Simulation summary

Q: What does HSE06 hybrid DFT give for Hf4SrBa3O12 (space group No. 38)?
A: The calculated band gap is 5.3 eV.

Task: estimate the HSE12s result for ZnMg2As2 (space group No. 156) (-2.25% equibiaxial strain in (0001), other strain components zero).
Answer: calculated band gap 1.3 eV

Q: What does DFT (PBEsol) give for Al2SnSe (space group I-42d) (+3% biaxial strain in the (110) plane, other dimensions held) (remark: doubtful)?
A: The εs is 18.

Task: estimate the HSE06+D3 result for AlAuSe2 (space group No. 49).
Answer: atomic volume 26 A^3/atom

Task: estimate the r2SCAN meta-GGA result for Li2BeSiSe4 (space group I-4).
Answer: a-axis lattice constant 5.798 Å, c 10.02 Å, theoretical density 3.617 g/cm³ and average distance from each atom to its closest neighbor 2.327 Å

Task: estimate the r2SCAN meta-GGA result for NiHfP (space group No. 187).
Answer: atomic volume 14 A^3/atom

Q: What does PET-OMat-S (machine-learned potential) give for CdAgCuSiTe4 (space group No. 82) (remark: without LO-TO splitting)?
A: The ω_max(Γ) is 332 cm⁻¹.

Q: What does r2SCAN meta-GGA give for Bi3Al2Ga2Sb (space group No. 5)?
A: The theoretical density is 6.229 g/cm³, the average distance from each atom to its closest neighbor is 2.705 Å, the a-axis lattice constant is 14.11 Å, the b-axis lattice constant is 6.309 Å, the c is 6.308 Å and the angle between the a and c axes of the conventional cell is 116.5 degrees.

Q: What does r2SCAN meta-GGA give for Sn2BaS3 (space group No. 139)?
A: The atomic volume is 28 A^3/atom.
In the lab, Sn2BaS3 (P21/m) shows a volume of 26.70 Å³/atom (diffraction).

Task: estimate the PET-MAD-S 1.6 (machine-learned potential) result for IrZr2 (space group No. 139).
Answer: atomic volume 20 A^3/atom

Task: estimate the r2SCAN meta-GGA result for CdNaRbF6 (space group No. 149).
Answer: atomic volume 19 A^3/atom

Task: estimate the MACE-MPA-0 (machine-learned potential) result for ZnMg3Se4 (space group No. 215).
Answer: ΔHf -1.1 eV/atom